Formula	Space group	System	Theory	Remark	WF [eV]	measured
1T-NiTe2	P-3m1	(10-10) surface, 13.3 Å film	PBE	-	4.72	NiTe2 (P-3m1): work function = 4.5 eV (single crystal, (0001) face, 300 K, low-energy cutoff in two-photon photoemission)
C54 TiSi2	-	(001) face, 6.4 Å thick film	LDA	-	4.02	TiSi2 (Fddd): work function = 4 eV
trigonal RuIr	No. 164	(0001) face, 8.6 Å thick film	PBE	-	5.25	-
hexagonal SnGe	No. 194	(10-10) face, 10.7 Å thick film	PBE	-	4.38	-
cubic NiCu2	No. 225	(110) face, 5.6 Å thick film	LDA	-	5.23	-
hexagonal MoPb2	No. 180	(0001) face, 12.6 Å thick film	PBE	-	4.15	-
rhombohedral Ag4Te3	No. 166	(10-11) face, 7.2 Å thick film	PBE+D3(BJ)	-	5.00	-
monoclinic Ti3MoSi2C6	No. 5	(100) face, 9.7 Å thick film	r²SCAN	-	3.90	-
In2TeSe	-	As on the Te site in a sheet, 1/9 substitution	PBEsol	doubtful	5.32	-
rock-salt ZrN	-	(110) face, 6.4 Å thick film	PBE	-	2.93	ZrN (Fm-3m): work function = 3.9 eV
fcc Co	-	(111) face, 6.1 Å thick film	RPBE	-	4.85	Co (fcc, Fm-3m): work function = 5 eV
NiSi2	I4/mcm	(100) surface, 5.5 Å film	PBEsol	-	4.82	NiSi2 (Fm-3m): work function = 5.03 eV
tetragonal HfCuGe	No. 139	(001) face, 6.7 Å thick film	PBEsol	-	3.73	-
GeSb2Te4	-	Br on the Te site (3-fold site) in a sheet, 25% Br-doped	PBEsol	doubtful	4.12	-
orthorhombic CrTaO4	No. 65	(010) face, 13.1 Å thick film	PBE	-	5.19	-
rhombohedral SbAs	No. 160	(11-20) face, 18.3 Å thick film	r²SCAN	-	4.68	-